Al5 As6 In1 [P1, no. 1] / r2SCAN / lattice constant a: 4.052 Å / lattice constant b: 6.669 Å / lattice constant c: 10.72 Å
N2 Nb1 Ta1 [P$\bar{6}$m2, no. 187], vanadium incorporated on the Ta sublattice, 1 out of 9 / PBE (remark: doubtful: it includes the strain energy of another functional's geometry) / substitution energy: 0.05 eV
Ag1 Nb3 [P2/m, no. 10], point defect v$_\text{Ag}^{×}$, 32 atoms per supercell / r2SCAN+D3(BJ) / density of states within about 0.4 eV of the Fermi level: 0.830 states/eV per atom
NaBiS2 [R-3m], As substituting for S, 1 in 14 / mBJ / net spin moment of the cell: 1 μB / largest spin moment on one atom: 0.239 μB
Ge1 Hf1 O4(100) [Cmmm, no. 65], d$_{slab}$ = 9.9 Å / r2SCAN / electron affinity: 6.74 eV
Ga2 In1 N6 Sc2 Y1 [Cm, no. 8] / PET-OMat-S (machine-learned potential) (remark: doubtful: the cell and its end members may not have kept one structure) / energy of mixing from Sc3InGa2N6 and Y3InGa2N6 in the Cm structure: 23.24 meV/atom
Al1 Ga1 S1 Se1, sheet / r2SCAN / mean in-plane Young's modulus of the sheet: 80.65 N/m
Ga1 In1 S2 [P6$_{3}$mc, no. 186], sheet, 2-layer stack / PBE+D3 (remark: doubtful) / electron affinity: 4.83 eV
BiSbSTe2 [Cm] / HSE06+D3(BJ) / computed band gap: 0.53 eV
1T-HfS$_{2}$ [P$\bar{3}$m1, no. 164], sheet, layer count 1 / HSE06 / computed band gap: 2.03 eV [measured: bulk HfS2 (P-3m1): band gap 2.0 eV (indirect)]
BaSrTe2O6 [Pm] / WC / computed band gap: 2.25 eV
L11 NiCu / PBEsol / mean Fermi velocity: 3.541 10⁵ m/s
Mo1 Nb2 S8 W1 [Pmm2, no. 25], point defect Ta$_\text{Nb}$ (site 2 of 2), 1 out of 4 / r2SCAN+rVV10 / substitution energy: -0.01 eV
P, sheet / PBEsol / electron affinity: 4.31 eV
Al2 Ga3 Sb5(11$\bar{2}$0) [R3m, no. 160], d$_{slab}$ = 4.3 Å / PBEsol / electron affinity: 3.84 eV
S1 Se3 Zr2 [P2$_{1}$, no. 4] / HSE06 / computed band gap: 1.12 eV
In1 N2 Sc1, (11-20) film, ~8 Å thick ({110} of the parent cubic lattice) / PBE / electron affinity: 3.85 eV
TaNbAl6 [C2/m] / r2SCAN / formation energy: -0.43 eV/atom
beta-AgMgSb [P4/nmm], (100) surface, 4.5 Å film / PBE / surface energy: 0.36 J/m2
rhombohedral CrBr$_{3}$, sheet, layer count 1 / HSE06 / computed band gap: 3.07 eV [measured: bulk CrBr3 (R-3): optical gap 1.68 eV (4.2 K, optical absorption)]
ZrV2CN2 [P3m1] / PBEsol / density of states within about 0.2 eV of the Fermi level: 0.610 states/eV per atom
B2 N1 P1(11$\bar{2}$0) [R3m, no. 160], d$_{slab}$ = 8.7 Å / rVV10 (remark: doubtful: it includes the strain energy of another functional's geometry) / surface energy: 0.60 J/m2
MgVF5 [C2/c] / LDA / magnetic moment: 0.29 μB/atom
WB4 [Immm], neutral B vacancy, 40-atom cell / PBEsol / density of states within about 0.4 eV of the Fermi level: 0.175 states/eV per atom